First-principles data

Compound; Space group; System; Method; Remark; Calculated band gap [eV]; observed
Al2 Co3 Cu1; P3m1; pressurized to 4.5 GPa; optB86b-vdW; doubtful; 0.00; -
GeSb2S4; I-4m2; -; DFT-LDA; -; 0.00; -
ordered Si0.125Ge0.875; P-4m2; +1.5% strain applied along the [001] axis; M06; -; 1.17; -
Ir4 Mg2 Si4 Sr1; I-42m; -3% strain applied along the [100] axis; HSE; -; 0.00; -
In2Ga3P4As; Cm; -1% uniaxial strain along [100]; MS-PBEl; -; 1.19; -
Ni1 O2 Zn1; R3m; moments aligned ↑↑↓↓; DFT-LDA; -; 0.00; -
Ge2HfSiO8; Pmmm; -; DD-r2SCANH; -; 4.50; -
Ga3Y4BN8; P3m1; -; HSE; -; 1.31; -
ordered Mg0.25Zn0.75S0.5Se0.5; Pmm2; fixed CdZn3S2Se2 cell; r²SCAN; -; 2.27; -
Al1 Ga5 N3 P3; P3m1; fixed Ga5AlN3As3 cell; r²SCAN; -; 0.00; -
gamma-Si3N4; Fd-3m; -1.6% strain applied along the [110] axis; mTASK; -; 4.96; unstrained Si3N4 (Fd-3m): band gap = 4.85 eV (powder, soft X-ray emission and absorption)
Ge1 Sn1 Te3; P-31m; -2% isotropic strain within the (0001) plane; MGGAC; -; 0.00; -
O5 V2; P-1; -; DD-PBE0+SOC; -; 3.52; O5 V2 (Pmmn): band gap = 2.1 eV
MnPd3PtNi3; P-4m2; -; GGA-PBEsol; doubtful; 0.00; -
Be2 F8 Na2 Sr1; R-3m; shear strain of +1.2% between the [11-20] and [1-100] directions; GGA-PBEsol; doubtful: the cell's symmetry or starting geometry may have kept it from a lower structure; 7.02; -
Ni1 O1 Zr3; Cmcm; -1% isotropic strain within the (001) plane; PBEsol+DMFT; -; 0.00; -
La1 Rb1 S2; R-3m; -; evGW@r2SCAN; -; 4.55; La1 Rb1 S2 (R-3m): band gap = 3.84 eV (doped, band edge in photoluminescence excitation)
Pb4MgSeTe4; I4/mmm; -; DFT-LDA; -; 0.86; -
Ge5 Nb2 Si1 Ta1; C2; +1.2% isotropic strain within the (001) plane; HSE03+SOC; -; 0.00; -
ordered Ta2Se0.25S0.75; I4mm; pressurized to 3 GPa; BEEF-vdW; -; 0.00; -
Hf3 N6 V1 Zr2; P3m1; +1% isotropic strain within the (0001) plane; HISS; -; 0.00; -
ordered Hg0.4Cd0.6S0.8Te0.2; R3m; (10-10) biaxial strain, ε∥ = +2.25%, ε⊥ = 0; GGA-PBEsol; -; 0.00; -
Cu5 Pt3; P4/mmm; -; DFT-LDA; -; 0.00; -
Cl6 Fe1 Mg1; R-3; -; BLYP; -; 0.00; -
wurtzite-kesterite Cu2ZnSiS4; -; -4.5% isotropic strain within the (001) plane; GW (G0W0 from r2SCAN); -; 2.56; unstrained Cu2ZnSiS4 (wurtz-stannite, Pmn21): band gap = 2.99 eV (indirect, E perpendicular to c, extrapolated to 0 K)
AlB2-type ZrB2; P6/mmm; -3% uniaxial strain along [1-100], other dimensions held; HSEsol; -; 0.00; -
Co3 Ni1 Pd4; Pmm2; +1% uniaxial deformation along [010], cell otherwise fixed; HSE12s; -; 0.00; -
Ga1 Pd5 Zr1; P4/mmm; -2% strain applied along the [001] axis; HSE; -; 0.00; -
As4 Ga4 Hg1 Se1; R3m; +3.6% uniaxial deformation along [1-100], cell otherwise fixed; GGA-PBEsol; -; 0.00; -
PbGe4SiN8; I-4; -1.6% uniaxial strain along [001]; TASK; -; 2.23; -
Au3 C6 K1 N6 Ni1; P312; -; r²SCAN; -; 2.22; -
ordered In0.75Al0.25Sb0.25P0.5As0.25; Ima2; -1% isotropic strain within the (001) plane; PBE0; -; 1.39; -